MnNi5Cu2 (space group I4/mmm), at 12 GPa | r2SCAN meta-GGA | calculated VBM–CBM gap: 0.00 eV
InVO4 (space group I41/a) | DFT (PBEsol) | formation energy: -2.08 eV/atom
C6H4N2O4 (space group P21/c) | HSE06+D3 | b lattice parameter: 5.421 Å | D_calc: 1.681 g/cm^3 | avg. NN distance rNN: 1.171 Å | minimum first-shell coordination distance d_min of O: 1.221 Å | maximum first-shell bond length around oxygen: 1.224 Å [experiment: b = 5.461 Å (single crystal, single-crystal diffraction, on the paper's own axes)]
BaGa2PbO6 (space group R-3) | r2SCAN meta-GGA | volume: 15.7 A^3/atom
Ge2HgS2Te (space group P-3m1) | MACE-MPA-0 (machine-learned potential) | volume: 22.8 A^3/atom
TlNiAlF6 (space group P312), biaxially strained by +3.6% in the (0001) plane | PBEsol+SOC | net spin moment: 0.22 μB per atom
La3Ru2Al3 (space group C2/m) | PET-OMat-S (machine-learned potential) | Hill shear modulus: 27.51 GPa | polycrystalline Young's modulus (Hill): 71.62 GPa | Hill-averaged Poisson ratio: 0.301 | longitudinal wave velocity of the polycrystalline aggregate: 3.996 km s⁻¹ | shear sound speed (polycrystalline): 2.130 km s⁻¹ | Debye temperature derived from elastic moduli: 245.8 K
VCoGe (space group P-43m) | LAK (remark: doubtful: it includes the strain energy of another functional's geometry) | configurational energy (F-43m ordering taken as zero): 304.6 meV atom⁻¹
RaCaScNbO6 (space group F-43m) | DFT (PBEsol) | formation energy: -3.13 eV/atom
As4Se3 (space group R-3m) | r²SCAN+D4 | calculated VBM–CBM gap: 0.00 eV
SrCaPb4O10 (space group P1) | DFT (PBEsol) | calculated minimum direct band gap: 0.591 eV
Au7Cu (space group Cmmm) | HSE06 hybrid DFT (remark: doubtful: it relaxed to a cell whose proportions differ from the given one's by over 8%) | electronic density of states near the Fermi level (within about 0.2 eV): 0.213 states/eV per atom
HfTi2S6 (space group P-31m) | evGW0@r²SCAN | calculated VBM–CBM gap: 1.28 eV
Cu2HgSnTe4 (space group Ama2) | SevenNet-l3i5 (machine-learned potential) | Hill shear modulus: 13.89 GPa | polycrystalline Young's modulus (Hill): 37.46 GPa | maximum zone-centre phonon frequency ω_max of the modelled cell: 167.5 cm⁻¹ | configurational energy (I-42m ordering taken as zero): 12.78 meV atom⁻¹ | Hill-averaged Poisson ratio: 0.349 | longitudinal wave velocity of the polycrystalline aggregate: 3.059 km s⁻¹
Sc2TaNbO8 (space group Pnc2), at 8 GPa | r2SCAN meta-GGA | maximum first-shell bond length around oxygen: 2.129 Å | dilatation ΔV/V: -3.441 %
Cd3SbBr3 (space group Pm), keeping the Cd3SbI3 lattice | r2SCAN meta-GGA | Hill shear modulus: 6.50 GPa | polycrystalline Young's modulus (Hill): 16.74 GPa | Hill-averaged Poisson ratio: 0.288 | longitudinal wave velocity of the polycrystalline aggregate: 2.341 km s⁻¹ | shear sound speed (polycrystalline): 1.277 km s⁻¹